At the DFT (LDA) level, rutile (TiO$_2$) shows a polycrystalline shear modulus in the Voigt-Reuss-Hill approximation of 111.9 GPa, a Hill-averaged Young's modulus of 291.6 GPa, a stiffness matrix element C11 of 293.1 GPa, a stiffness matrix element C12 of 222.9 GPa and a stiffness matrix element C13 of 173.7 GPa. As measured, TiO2 (P42/mnm) has a shear modulus of 110 GPa (rutile, 298 K), a Young's modulus of 290 GPa (rutile), a C11 of 271.43 GPa (rutile, single crystal, 298 K), a C12 of 175 GPa (single crystal, 300 K) and a C13 of 149.57 GPa (rutile, single crystal, 298 K).

According to DFT-PBE, a 2D form of Re$_2$Se$_3$S (isotropic in-plane strain of -1.5%) (remark: doubtful) has a conduction-band effective mass of 2.86 m_0.

According to DFT-PBE, orthorhombic Ru$_2$HfSrGe$_2$ (Pmn2$_1$) (uniaxially strained by -1% along [010]) has a unit-cell parameter a of 4.437 angstrom, a cell parameter along the b axis of 7.331 angstrom, a lattice parameter c of 7.141 angstrom, a mass density of 8.773 g/cc, a mean nearest-neighbor separation of 2.609 angstrom and a shortest Ru–neighbor distance in the first coordination shell of 2.496 angstrom.

According to DFT-PBE, Ga2AlAs3 (P3m1) has a polycrystalline shear modulus in the Voigt-Reuss-Hill approximation of 40.39 GPa, a Hill-averaged Young's modulus of 99.89 GPa, a ν$_{VRH}$ of 0.236, an empirically predicted hardness H$_V$ of 6.099 GPa and a longitudinal sound velocity v$_l$ (polycrystalline) of 5.061 km s⁻¹.

According to DFT-PBEsol, Co2PtNi9 (P4/mmm) has a net spin moment of 0.77 μB/atom.

At the DFT-PBE level, orthorhombic GaTlSe$_2$ (I222) (remark: doubtful: the gap is so narrow that the bands may be inverted) shows a conduction-band effective mass of 0.23 m_0.

According to DFT-PBEsol, InGaSbAs (P3m1) has a mean density of states in a window of roughly ±0.2 eV centred on E$_F$ of 0.130 states/eV per atom.

At the DFT (LDA) level, trigonal GeSi$_5$ (P-3m1) shows a V/N of 19.9 Å3/atom.

At the GFN1-xTB (tight binding) level, rhombohedral Co$_3$IrSi$_8$ (R-3m) (at p = 4 GPa) shows a V/N of 14.1 Å3/atom.

At the PET-OMAD-S (machine-learned potential) level, a 2D form of GaS (in-plane uniaxial ε = +3%, ⊥ shortest lattice translation) shows a frequency of the lowest Γ-point optical mode (negative values denote imaginary frequencies) of 66.00 1/cm.

At the DFT-PBEsol level, rhombohedral GeSi$_6$ (R3m) ((0001)-plane biaxial strain: +2%, cell clamped out of plane) shows a conduction-band effective mass of 0.27 m_0.

At the DFT-PBEsol level, AlB2N2P (Cm) shows an E$_f$ of -0.60 eV/atom.

At the PW91 level, cubic Li$_3$As (Fm-3m) shows a bulk modulus of 37 GPa.

According to MACE-MPA-0 (machine-learned potential), PbHgSeTe (R3m) (remark: without LO-TO splitting) has an ω$_{max}$(Γ) of 124 1/cm.

According to HSE06@PBE, Pb2OF2 (C2/m) has a calculated energy band gap of 3.70 eV.

At the DFT-PBEsol level, trigonal B$_2$AlAsSb$_2$ (P3m1) shows a frequency of the lowest Γ-point optical mode (negative values denote imaginary frequencies) of 67.97 1/cm.